Simulation summary

Crystal, Symmetry, Method, Remark, Calculated band gap [eV], expt.
FrAlSe2, C2/c, r2SCAN+rVV10, -, 3.2, -
LiNbO3-type lead nickelate, -, HSE06, -, 1.0, -
tetragonal Zr₂NbSn, "P4/mmm, tetragonal", r2SCAN, -, 0.0, -
ScTaC2, R-3m, HSE06, -, 0.0, -
rhombohedral Mn₂InCr₃Se₈, "R3̄m, rhombohedral", HSE06, -, 1.0, -
La2(SeO3)3, P-1, HSE06, -, 5.5, -
orthorhombic Cs₅PmO₄, "Pmmn, orthorhombic", HSE06, 4f levels left out, 2.9, -
Cs2KZn2F7, I4/mmm, HSE06, -, 6.7, -
NbCo2Ni, P4/mmm, r2SCAN, -, 0.0, -
orthorhombic YMgTe₂, "Amm2, orthorhombic", HSE06, -, 0.0, -
Rb3NbTe2Se2, Fmm2, HSE06, -, 2.1, -
rhombohedral La₂ZnCoO₆, "R3̄, rhombohedral", HSE06, -, 2.6, -
HoMoO4Br, P-1, r2SCAN, 4f levels left out, 2.3, -
C3H6N7NaO2, C2/c, HSE06, -, 5.5, -
tetragonal MnGa₂S₄ (manganese thiogallate), "I4̄, tetragonal", HSE06, -, 3.5, "band gap 3.47 eV (single crystal, in the basal plane, spectroscopic ellipsometry)"
monoclinic La₂Ru₂B₂C, "C2/m, monoclinic", r2SCAN, -, 0.0, -